K4SnPbSe2Te2 (Pm) was studied in mBEEF, where its volume per atom equals 40.7 Å³/atom.
CuRu$_2$W (Fm$\bar{3}$m) was studied in DFT (LDA), where its volume per atom equals 13.4 Å³/atom.
Sn2PbSi (P-6m2) was studied in DFT-PBEsol, where its volume per atom equals 32.0 Å³/atom.
Within DFT-HSE06, CaAg2InS4 (I-42m) is found to have a volume per atom of 22.3 Å³/atom.
LiAgSrSi$_2$ (I$\bar{4}$m2) was studied in r²SCAN+SOC, where its volume per atom equals 20.1 Å³/atom.
InB$_3$AsPSb$_2$ (P1) was studied in DFT (LDA), where its volume per atom equals 17.8 Å³/atom.
Ni$_4$CaSiP$_2$ (P4/mmm) was studied in DFT-r2SCAN, where its volume per atom equals 13.3 Å³/atom.
Within PET-MAD-S 1.6 (machine-learned potential), Rb$_2$FrH$_3$ (P$\bar{3}$m1) is found to have a volume per atom of 29.5 Å³/atom.
Within PET-OMAD-S (machine-learned potential), rhombohedral Rb2TaNbO6 (No. 160) is found to have a volume per atom of 13.2 Å³/atom.
Al$_5$NAs$_4$ (Imm2) was studied in DFT-PBEsol, where its volume per atom equals 19.7 Å³/atom.
Within HSE12, PdRhWV (Pmmm) is found to have a volume per atom of 14.0 Å³/atom.
Within DFT-HSE06, BiInNi$_2$Ti$_2$ (I$\bar{4}$2d) is found to have a volume per atom of 17.6 Å³/atom.
K2GeBr4 (C2/m) (+0.5% biaxial strain in the (001) plane) was studied in DFT-PBEsol, where its volume per atom equals 31.2 Å³/atom.
Within r²SCAN+rVV10, Ga$_2$Ni$_9$Ge (P$\bar{3}$m1) is found to have a volume per atom of 11.0 Å³/atom.
When HgSe (F-43m) is measured, the volume is 28.15 Å³/atom (diffraction). zinc-blende mercury selenide (F$\bar{4}$3m) was studied in TM, where its volume per atom equals 29.3 Å³/atom.
In experiments on V2LuK3O8 (P-3m1), the volume is 16.07 Å³/atom (293 K, diffraction). glaserite-type V$_2$LuK$_3$O$_8$ was studied in PET-MAD-S 1.6+D3(BJ) (machine-learned potential), where its volume per atom equals 15.6 Å³/atom.